Task: estimate the DFT (PBEsol) result for the (11-20) surface of GaAlN2 (space group P3m1) (9.4 Å film).
Answer: IP 5.87 eV

Q: What does DFT-LDA give for a P_{As} center in loellingite FeAs2 (25% P)?
A: The computed HOMO-LUMO gap is 0.194 eV and the computed widest gap in the density of states around EF is 0.211 eV.
When undoped FeAs2 (marcasite, Pnnm) is measured, the band gap is 0.2 eV (single crystal, electrical resistivity).

Q: What does DFT (PBE) give for a Ga_{Si} center in SnSiS2Se2 (space group No. 5) (under +3% of biaxial strain in the (001) plane ({110} on the underlying tetragonal axes), 1 in 5) (remark: doubtful: the moment doesn't fit the electron count, so bands are partly filled on this k-mesh)?
A: The net magnetic moment of the simulation cell (spin only) is 0.741 μ_B and the maximum spin magnetic moment on a single atom is 0.207 μ_B.

Q: What does MS2 give for a neutral Pd interstitial in Ir2PtPdSi4 (space group Pm) (32-atom cell)?
A: The DOS near EF (about ±0.4 eV) is 0.180 states/eV per atom.

Q: What does DFT (PBE) give for HfMoN2(11-20) surface (space group No. 187) (7.3 Å film)?
A: The workfunction is 3.63 eV.

Task: estimate the DFT-LDA result for a neutral Sb_{Ge} center (site 2 of 2) in Ge2Sb2Te5 (space group No. 8) (36-atom cell, from the pure elements) (remark: doubtful: it includes the strain energy of another functional's geometry).
Answer: defect formation energy -0.04 eV

Q: What does r2SCAN meta-GGA give for Mo2RuCo (space group No. 123)?
A: The DOS near EF (about ±0.4 eV) is 0.873 states/eV per atom.

Task: estimate the HSE06 hybrid DFT result for a neutral P_{Sb} center in In2PSb (space group No. 115) (32-atom cell).
Answer: computed widest gap in the density of states around EF 0.379 eV and computed HOMO-LUMO gap 0.379 eV

Q: What does DFT (PBEsol) give for Sc3Al2N5 (space group No. 12)?
A: The computed widest gap in the density of states around EF is 0.496 eV and the computed HOMO-LUMO gap is 0.496 eV.

Task: estimate the rev-vdW-DF2 result for a neutral Sn_{Pd} center (next to 3 Ag, 3 Pd and 5 Sn) in Pd2AgSn2 (space group No. 156) (30-atom cell).
Answer: DOS near EF (about ±0.4 eV) 0.326 states/eV per atom

Task: estimate the PBE+D3(BJ) result for hexagonal InN(10-10) surface (12.3 Å film).
Answer: IP 5.10 eV

Q: What does DFT-LDA give for KNi2Se2(100) surface (space group No. 139) (7.7 Å film) (remark: doubtful: it includes the strain energy of another functional's geometry)?
A: The γ_surf is 0.52 J/m^2.